Calculated properties

- (110)-oriented CaBa3 surface [P4/mmm], 10.1 Å slab: optB88-vdW workfunction 2.67 eV
- TiHfWS6 [P312]: OFR2 magnetic moment 0.20 μ_B/atom
- NbCr4Ga [F-43m], Si substituting for Ga, 1 in 4: HSE06 hybrid DFT energy of substitution -0.28 eV
- CN [Pnnm], As at the C position, 1 out of 16: HISS calculated E_LUMO − E_HOMO 2.306 eV, cell spin magnetic moment 1 μB, largest single-site spin moment (m_max) 0.182 μB
- Ga3AlCa2B4O14 [R3]: BEEF-vdW (remark: doubtful: it includes the strain energy of another functional's geometry) E_form -2.53 eV per atom
- (100)-oriented dicalcium plumbide surface [Pnma], 7.4 Å slab: HSEsol calculated energy gap 0.47 eV; vs experiment: bulk Ca2Pb (Pnma): band gap = 0.46 eV (temperature dependence of resistivity)
- (100)-oriented Sc5Sb4S surface [I4/mmm], 8.1 Å slab: optB88-vdW workfunction 4.12 eV
- InAl7As8 [Pmm2], neutral As vacancy (site 2 of 6), 32-atom cell, from the pure elements: MACE-MPA-0 (machine-learned potential) ΔEf 3.67 eV
- (100)-oriented ZnMg3O4 surface [Imm2], 8.7 Å slab: HSE06 hybrid DFT calculated energy gap 3.90 eV
- (10-10)-oriented Cu2LaMg surface [P63/mmc], 4.0 Å slab: GGA-PBEsol workfunction 2.85 eV
- Zr7C2N5 [P-1], neutral N-on-C antisite, relative to the pure elements, supercell of 28 atoms: r2SCAN meta-GGA ΔEf -1.58 eV
- InCuNi4 [F-43m], Zn at the Ni position, 1 out of 16: r2SCAN meta-GGA (remark: not the ground state; doubtful) electronic DOS in a window of about ±0.4 eV centered on the Fermi energy 0.938 states/eV per atom